PW91 predicts that LaGa2 (P6/mmm) (on the lattice of YGa2) has a θ_D from elastic constants of 358.5 K. GFN1-xTB (tight binding) predicts that rhombohedral B₅NP₄ (R3m) has a Hill-averaged shear modulus G_H of 129.3 GPa, a VRH Young's modulus of 314.5 GPa, a second-order elastic constant C11 of 344.7 GPa, a second-order elastic constant C12 of 116.2 GPa, a second-order elastic constant C13 of 77.21 GPa and a second-order elastic constant C33 of 435.5 GPa. DFT (r2SCAN) predicts that SrMg4Ti (P-6m2) has a magnetization M of 0.29 Bohr magnetons per atom. PET-MAD-S 1.6 (machine-learned potential) gives hexagonal-diamond germanium (P6₃/mmc) a bulk modulus of 60 GPa. In the lab, Ge (diamond cubic, Fd-3m) shows a bulk modulus of 77 GPa.